First-principles data

Cr3CuAl2C (Fd-3m) by PBE => V/N 11.7 Å³ per atom
Al4PAs2Sb (Pm, #6), under biaxial strain of -0.75% in the (010) plane by HSE06@PBE => theoretical energy gap 1.55 eV
Rb3Mn2F9 (P63/mmc) by r2SCAN => magnetic moment 0.57 μB/atom
BiInSe3, two-dimensional crystal, biaxially strained in plane by -1.6% by PBE => theoretical Eg^dir 1.502 eV
tetragonal HfO2, under biaxial strain of +1% in the (001) plane by CHGNet 0.3.0 (machine-learned potential) => strain energy 3.723 meV atom⁻¹, average of the two in-plane principal stresses (tension taken as positive) 5.265 GPa
SnSi7C4Ge4 (P3m1, #156) by PBEsol => density of states within about 0.4 eV of the Fermi energy 0.280 states/eV per atom
In8Te3Se3S2 (P3m1, #156) by HSE06@PBE => theoretical energy gap 0.56 eV
Pb8S2Se3Te3 (Pmm2, #25), +2% [001] uniaxial strain by PBE (remark: doubtful) => electron band mass 0.87 m_e
wurtzite InSb by PET-OMat-S (machine-learned potential) => bulk elastic modulus 40 GPa; vs observed: InSb (zincblende, F-43m): bulk modulus = 47 GPa
delta-HAlO2 (Pmn21, #31) by PET-OMAD-S (machine-learned potential) => bulk elastic modulus 173 GPa; vs observed: bulk modulus = 152 GPa (powder, static compression)
In2AlP2As (P3m1, #156) by PBE => theoretical energy gap 0.52 eV
defect chalcopyrite ZnGa2Se4 (I-4), +2% biaxial strain in the (001) plane by PBEsol => lowest ω_opt(Γ) (< 0 if imaginary) 76.89 cm-1, average ε∞ 7.918, static refractive index n(0) averaged over directions 2.814